crystal, space group, case, functional, remark, calculated energy band gap [eV], lab value
ordered NbMnNiAl0.5Ga0.5, P-4m2, -, HSE12, -, 0.00, -
SnNi2Hf2, P4_2/mnm, "(1 0 0) facet, 7.0 Å film", DFT-HSE06, -, 0.00, -
PdYGe2, Cmcm, "(0 0 1) facet, 8.5 Å film", DFT-HSE06, -, 0.00, -
Ta2Sr5Sb2O15, P3m1, -, DFT-PBEsol, -, 2.82, -
ordered ZnS0.4Se0.2Te0.4, R3m, "(11-20) facet, 4.0 Å film", DFT-HSE06, -, 3.63, -
Ti3W4, R-3m, -, DFT-HSE06, -, 0.00, -
Pt2Au2Cu3, P-1, "(010) surface, 10.7 Å film", DFT-PBEsol, -, 0.00, -
hexagonal gallium monophosphide, -, "(11-20) facet, 7.7 Å film", HSE06@PBE, -, 2.46, "GaP (P63mc): band gap = 2.19 eV (nanostructure, film, 10 K, photoluminescence excitation)"
BiLa4AsPTe, P2/m, -, HSE12s, -, 0.00, -
Zn3SrBa3F14, P31m, -, DFT-HSE06, -, 7.40, -
Rb2HOCl, P2_1/m, "(0 1 0) facet, 8.8 Å film", r2SCAN+rVV10, -, 3.77, -
PdAu3In, Cmcm, "(110) surface, 8.0 Å film", r2SCAN+SOC, -, 0.00, -
Sn2Ir2Ba, Fddd, -, DFT-HSE06, -, 0.00, -
Pb2ZnO2Cl2, C2/m, "sheet, 2 layers", DFT-HSE06, -, 3.81, -
potassium tantalum oxide (KTaO3), R-3, -, HISS, -, 7.04, "KTaO3 (Pm-3m): band gap = 3.6 eV (powder, diffuse reflectance absorption spectroscopy)"
La4MgCaSe3S3, P2/m, -, DFT-r2SCAN, -, 0.00, -
Sc5Ru4In, P4/mmm, "(101) surface, 9.4 Å film", DFT-r2SCAN, -, 0.00, -
TbNaS2, R-3m, "(11-20) facet, 4.0 Å film", DFT-PBEsol, doubtful: the gap is so narrow that the bands may be crossed or inverted, 0.14, -
In4Sr2Ba3, P-3m1, -, optPBE-vdW, -, 0.00, -
TlSbO4, Cmmm, -, WC, doubtful: the gap is so narrow that the bands may be crossed or inverted, 0.04, -
In5P4Sb, Imm2, "(100) surface, 8.5 Å film", sX-LDA, -, 1.44, -
ZrAgZn2, Fm-3m, -, DFT-r2SCAN, -, 0.00, -
GaZnSc2, Fm-3m, -, r2SCAN-L, -, 0.00, -
Ni4YSb2, P4_2/mnm, "(0 0 1) facet, 10.0 Å film", PBEsol+DMFT, -, 0.00, -